Calculated properties

r²SCAN predicts that SnCd5S2Se4 [C2/m, #12] has a V/N of 22.9 A^3/atom.
r2SCAN+D3(BJ) gives ZrS3 [P21/m, #11] a V/N of 20.8 A^3/atom.
PBEsol predicts that MgCd4SeTe4 [R3m, #160] has a V/N of 32.9 A^3/atom.
r2SCAN-L predicts that InB5P3Sb3 [P3m1] has a V/N of 17.2 A^3/atom.
SCAN gives zinc-blende AlP a V/N of 20.4 A^3/atom.
HSE06 predicts that Ti7Co [Im-3m, #229] has a V/N of 15.8 A^3/atom.
r²SCAN gives HfTi3O8 [Cm] a V/N of 12.1 A^3/atom.
PBEsol predicts that CdVF6 [Fm-3m, #225] (spins ferromagnetic) has a V/N of 16.6 A^3/atom.
rVV10 gives Nb2Se [P4/nmm, #129] (-2% biaxial strain in the (001) plane) a V/N of 19.4 A^3/atom. Experiment gives unstrained Nb2Se (C2/m) a volume of 18.51 Å³/atom (diffraction).
HSE06 predicts that NbPd2 [Immm, #71] has a V/N of 15.4 A^3/atom.
PET-OMAD-S (machine-learned potential) gives Sc4CSeS2 [F222, #22] a V/N of 16.7 A^3/atom.
PET-OMAD-S (machine-learned potential) predicts that LiAgNaTaTe4 [P222] has a V/N of 39.0 A^3/atom.
r²SCAN gives rhombohedral LaAlO3 [R-3c, #167] a V/N of 10.9 A^3/atom. When it is measured, the volume is 10.85 Å³/atom (diffraction).
r²SCAN predicts that Ta5Mo [Cmmm, #65] has a V/N of 17.7 A^3/atom.
r²SCAN predicts that Li4Ag3 [I4/mmm, #139] has a V/N of 15.7 A^3/atom.
PBEsol predicts that Nb [Pm-3n] has a V/N of 17.9 A^3/atom. In the lab, Nb (Im-3m) shows a volume of 18.56 Å³/atom (diffraction).